| formula | space group | case | functional | remark | result | experiment |
|---|---|---|---|---|---|---|
| KNaRu$_2$O$_6$ | C2/c, #15 | Li$_{Na}$ center, 25% Li-doped | PBEsol | not the ground state | calculated highest occupied to lowest unoccupied eigenvalue gap 0.177 eV | - |
| La$_3$Rh$_9$P$_2$ | P$\bar{3}$m1, #164 | V$_{La}^{0}$ center (site 2 of 2), 28-atom supercell, referenced to the pure elements | PBEsol | - | formation energy 6.09 eV | - |
| Mn$_2$Fe$_4$CoNi$_5$ | Pmm2, #25 | - | PBEsol | - | formation energy per atom 0.00 eV per atom | - |
| In$_2$Al$_2$PSb$_3$ | P$\bar{4}$m2, #115 | - | HSE06 | - | calculated widest band gap in the vicinity of the Fermi level 1.061 eV; calculated highest occupied to lowest unoccupied eigenvalue gap 1.061 eV | - |
| Fe$_{11}$Si$_5$ | Pm$\bar{3}$m, #221 | Sb$_{Si}$ center (site 2 of 3), 5% Sb-doped | mTASK | - | density of states N(E) averaged over approximately E$_F$ ± 0.4 eV 0.624 states/eV per atom; DOS spin polarization near E$_F$ -50.56 %; total magnetization of the cell 101.5 Bohr magnetons; largest atomic spin magnetic moment 2.775 Bohr magnetons | - |
| Pd$_3$AuZn | C2/c, #15 | (001) face, film thickness 9.0 Å | r²SCAN | - | vacuum work function 5.05 eV | - |
| Sc$_3$NiAu$_2$ | P4/mmm, #123 | Pt$_{Ni}$ center, 1 of 4 replaced | AM05 | - | density of states N(E) averaged over approximately E$_F$ ± 0.4 eV 0.822 states/eV per atom | - |
| W$_5$Ag$_2$ | C2/m, #12 | (110) face, film thickness 4.4 Å | r²SCAN | - | nearest-neighbor distance averaged over all atoms 2.518 Å; extent of the slab's atomic coordinates along the surface normal 3.094 Å; minimum distance between any two atoms 2.387 Å | - |
| Ba$_2$Cu$_3$BiO$_6$ | P4/mmm, #123 | (101) face, film thickness 3.7 Å | HSE06 | doubtful: it includes the strain energy of another functional's geometry | surface energy γ 0.78 J/m^2 | - |
| Al$_2$Si$_2$O$_7$ | P2$_1$/c, #14 | - | MS0 | doubtful: it includes the strain energy of another functional's geometry | formation energy per atom -3.06 eV per atom | Al2Si2O7 (metakaolinite): formation enthalpy -792.7 kcal/mol (298 K) |
| Sc$_5$Si$_2$Sb | Fmmm, #69 | - | r2SCAN+SOC | - | density of states N(E) averaged over approximately E$_F$ ± 0.4 eV 1.098 states/eV per atom | - |
| Mn(dca)2 | P4$_2$/mnm, #136 | - | vdW-DF2 | not the ground state | largest atomic spin magnetic moment 4.435 Bohr magnetons | MnC4N6 (Pnnm): ordered moment 4.61 μB (for Mn, neutron powder diffraction) |
| TaRh$_3$Co$_3$Al | Amm2, #38 | - | r2SCAN+rVV10 | - | volume 12.7 Å3/atom | - |
| Mn3Pd12Sb | P4/mmm | neutral Mn vacancy (site 1 of 2), 32-atom cell, from the pure elements | r2SCAN+rVV10 | doubtful: it includes the strain energy of another functional's geometry | formation energy 3.07 eV | - |
| Cs2Li3GaO4 | Ibam | neutral Li vacancy (site 1 of 2), 40-atom cell | PBEsol | - | total magnetization of the cell 1 Bohr magnetons; largest atomic spin magnetic moment 0.090 Bohr magnetons | - |
| RuZn$_4$ | I4/m, #87 | (110) face, film thickness 4.4 Å | PBEsol | - | density of states N(E) averaged over approximately E$_F$ ± 0.2 eV 0.561 states/eV per atom | - |
| Ga$_2$BP$_3$ | Cm, #8 | (010) face, film thickness 5.4 Å | HSE06 | doubtful: it includes the strain energy of another functional's geometry | surface energy γ 0.98 J/m^2 | - |
| yttrium manganese germanide YMn6Ge6 | P6/mmm | (10-11) face, 3.9 Å thin film | r²SCAN | - | surface energy γ 1.27 J/m^2 | - |
| ZrTi$_3$N$_2$ | Amm2, #38 | (010) face, film thickness 13.9 Å | LDA | doubtful: it includes the strain energy of another functional's geometry | surface energy γ 2.48 J/m^2 | - |
| Ba$_2$CaLaTe$_4$ | P2/m, #10 | - | PET-OMAD-S (machine-learned potential) | - | formation energy per atom -1.60 eV per atom | - |
| W2SeTe3 | - | Cl substituting for Te (site 1 of 3) in a sheet, 1 in 18 | r²SCAN | doubtful | substitution energy 0.29 eV | - |
| cubic Pt$_3$Al | - | Li$_{Pt}$ center, 1 of 24 replaced | r²SCAN | - | substitution energy -0.53 eV | - |
| VPd5As | P4/mmm | Sn substituting for As, 1 in 4 | r²SCAN | - | a-axis length 3.959 Å; c 7.036 Å; average nearest-neighbor distance at the 8-coordinate dopant site 2.600 Å; change in cell volume per atom 1.663 % | - |
| scheelite-type zirconium(IV) silicate | - | Sb$_{Zr}$ center, 1 of 4 replaced | MACE-MPA-0 (machine-learned potential) | - | substitution energy 7.14 eV | - |